Formula & Space group & Case & Theory & Remark & Result & observed \\
\hline
Zn$_{6}$SSe$_{5}$ & Cm & - & PBE & - & hole mass (harmonic mean over directions) 0.291 m_e & - \\
Sr$_{2}$CrGeO$_{6}$ & Fm$\bar{3}$m & constrained to the Sr$_{2}$CrSnO$_{6}$ lattice & r²SCAN & - & density of states within about 0.2 eV of the Fermi level 0.413 states/eV per atom; spin polarisation near the Fermi level 98.32 %; largest spin moment on one atom 2.260 μB & - \\
Ni2GeSi & Pmc21 & -1.5% biaxial strain in the (001) plane & WC & - & volume 12.5 Å³/atom & - \\
AlGaAs2 & Cm & Cm order with 44% unlike pairs & PBEsol & - & theoretical band gap 0.88 eV & - \\
NaNbOH3 & P-1 & - & WC & - & volume 11.2 Å³/atom & - \\
AgAl$_{3}$ & Cmmm & - & r²SCAN & - & density of states within about 0.2 eV of the Fermi level 0.329 states/eV per atom; mean Fermi velocity 10.82 10⁵ m/s & - \\
wurtzite LiBr & P63mc & - & PET-OMAD-S+D3(BJ) (machine-learned potential) & - & bulk modulus 23 GPa & LiBr (Fm-3m): bulk modulus = 23.52 GPa (298 K, isothermal) \\
InGaN$_{2}$ & P$\bar{4}$m2 & - & LDA & - & density 6.794 g/cm³; mean distance to the nearest neighbour 1.997 Å; lattice constant a 3.309 Å; lattice constant c 4.746 Å; mean distance from the N site to its 4 nearest neighbours 2.039 Å & - \\
ScAl$_{3}$B$_{2}$N$_{6}$ & Cm & - & LDA & doubtful & hole mass (harmonic mean over directions) 1.058 m_e & - \\
Hg5S3Se2 & R3m & - & Stillinger-Weber (force field) & - & shear modulus (Hill average) 21.84 GPa; Young's modulus (Hill average) 58.55 GPa; elastic constant C11 92.27 GPa; elastic constant C12 48.19 GPa; elastic constant C13 43.40 GPa; elastic constant C33 96.14 GPa & - \\
Pb$_{2}$HfTiO$_{6}$ & Fm$\bar{3}$m & - & SevenNet-l3i5 (machine-learned potential) & - & volume 13.4 Å³/atom & - \\
Au$_{2}$GeO$_{2}$ & C2/c & - & MACE-MPA-0 (machine-learned potential) & - & shear modulus (Hill average) 17.15 GPa; Young's modulus (Hill average) 46.70 GPa; Poisson's ratio (Hill average) 0.362; longitudinal speed of sound in a polycrystal 2.800 km/s; transverse speed of sound in a polycrystal 1.303 km/s; elastic Debye temperature 171.9 K & - \\
SmRuSi & P4/nmm & - & PBE & - & magnetic moment 2.02 μB/atom & saturation moment per atom = 0.05 μB (magnetization) \\
InGaAlSb3 & Imm2 & +1% biaxial strain in the (100) plane & PBEsol & - & volume 31.2 Å³/atom & - \\
Ba$_{2}$BiTaS$_{6}$ & Fm$\bar{3}$m & pressure: 4 GPa & PBE0@PBE & - & theoretical band gap 2.37 eV & - \\
Al$_{3}$PAs$_{2}$ & Imm2 & - & GFN1-xTB (tight binding) & - & volume 21.5 Å³/atom & - \\
rutile SnO2 & P42/mnm & -1.5% uniaxial strain along [001] & CHGNet 0.3.0+D3(BJ) (machine-learned potential) & - & energy relative to the unstrained cell 1.999 meV/atom; uniaxial stress, positive in tension -3.279 GPa & - \\
Ba$_{2}$TiMnO$_{6}$ & P4/mmm & - & PET-OMat-S (machine-learned potential) & not the ground state & elastic constant C44 110.0 GPa & - \\
MgCdTe2 & P3m1 & - & r²SCAN & - & lowest optical phonon at the zone centre (negative if imaginary) 34.71 cm⁻¹; mean electronic relative permittivity 6.017; long-wavelength refractive index (mean over directions) 2.453 & - \\
ZrSnSe$_{4}$ & - & 2D slab, biaxially strained in plane by +1.6% & PBEsol & - & density of states within about 0.2 eV of the Fermi level 0.209 states/eV per atom & - \\
ScInGa$_{2}$S$_{6}$ & R3 & - & PBEsol & - & formation energy -0.88 eV/atom & - \\
GdLaO3 & P3m1 & - & SevenNet-0 (machine-learned potential) & - & lowest optical phonon at the zone centre (negative if imaginary) 91.86 cm⁻¹ & - \\
InGaS$_{3}$ & R32 & - & MACE-MPA-0 (machine-learned potential) & - & elastic constant C44 14.39 GPa; Poisson's ratio (Hill average) 0.378; longitudinal speed of sound in a polycrystal 4.899 km/s; transverse speed of sound in a polycrystal 2.169 km/s; elastic Debye temperature 265.5 K & - \\
MoS$_{2}$ (molybdenum disulphide) & - & 2D slab, uniaxial ε = -0.5% along the shortest lattice translation & PBEsol & - & theoretical band gap 1.70 eV & - \\
Ti$_{3}$VSi$_{2}$Ge$_{2}$ & Pmmm & pressure: 12 GPa & PET-OMAD-S (machine-learned potential) & - & lowest optical phonon at the zone centre (negative if imaginary) 32.27 cm⁻¹ & - \\
Zr4In2CN & P-3m1 & - & PBE & - & density of states within about 0.2 eV of the Fermi level 0.342 states/eV per atom & - \\
Ag$_{2}$ZnO$_{4}$ & I4$_{1}$/amd & constrained to the Cu$_{2}$ZnO$_{4}$ lattice & PBEsol & - & lowest optical phonon at the zone centre (negative if imaginary) 10.25 cm⁻¹ & - \\
Ti8C5 & R-3m & -1.2% biaxial strain in the (0001) plane & PBE & - & strain normal to the (0001) plane 0.656 % & - \\
Cu$_{2}$V$_{2}$O$_{6}$Te & C2/m & - & PBE+U & - & largest spin moment on one atom 1.920 μB & - \\
MnCoP & P$\bar{6}$2m & - & MACE-MPA-0 (machine-learned potential) & - & bulk modulus 147 GPa & - \\
HfZr2Ti2N5 & R3m & +2.4% biaxial strain in the (0001) plane & PET-OMAD-S (machine-learned potential) & - & energy relative to the unstrained cell 14.79 meV/atom; mean in-plane stress, positive in tension 9.104 GPa & - \\
CaNiPCl & I$\bar{4}$m2 & - & RPBE & - & formation energy -0.70 eV/atom & - \\